Simulation summary

According to r2SCAN+U, CoSiF8 (P-43m) (remark: the magnetic order is undecided) has a magnetic moment of 0.50 μB/atom.
At the r2SCAN+U level, Fe3PdF12 (C2/c) shows a formation energy of -2.32 eV/atom.
At the DFT-r2SCAN level, Ta3BN (Pnma) shows a volume of 12.5 Å³/atom.
At the r2SCAN+U level, CdNiF5 (C2/c) shows a density of 4.77 g/cm³ and an energy above competing phases of 13 meV/atom.
At the DFT-r2SCAN level, zircon-type ScVO4 (I41/amd) shows a formation energy of -3.15 eV/atom.
At the r2SCAN+U+rVV10 level, CsWCl4 (P4/mmm) shows a density of 3.97 g/cm³.
According to DFT-PBE, CoAlF6 (Fm-3m) (ISPIN = 1) has a bulk modulus of 120 GPa.
According to r2SCAN+D4, BiAu3S3 (R-3c) has a formation energy of -0.15 eV/atom.
According to DFT-r2SCAN, EuAlO2F (P4/mmm) has a magnetic moment of 1.40 μB/atom.
According to DFT-r2SCAN, K3VO4 (I-42m) has a density of 2.61 g/cm³, an energy above competing phases of 57 meV/atom and a cohesive energy of 4.64 eV/atom.
At the r2SCAN+rVV10 level, Sr4Ni11O25 (P-1) shows a volume of 11.4 Å³/atom.
According to DFT-HSE06, K4Au2Te (Cmmm) has a theoretical least direct gap of 2.02 eV.
Measurements on Li3AuO3 (P42/mnm) find a volume of 10.60 Å³/atom (diffraction). According to HSEsol, Li3AuO3 (P42/mnm) has a volume of 10.3 Å³/atom.
At the r2SCAN+rVV10 level, Ra2SeBr2 (Pnma) shows a density of 6.03 g/cm³ and a cohesive energy of 4.15 eV/atom.
According to DFT-r2SCAN, Na2Li3CuO4 (C2/m) has a formation energy of -1.54 eV/atom.
At the r2SCAN+rVV10 level, UV2O6 (P-31m) shows a density of 7.07 g/cm³, an energy above competing phases of 0 meV/atom, a cohesive energy of 6.71 eV/atom and a states at Fermi level of 0.31 per eV per atom.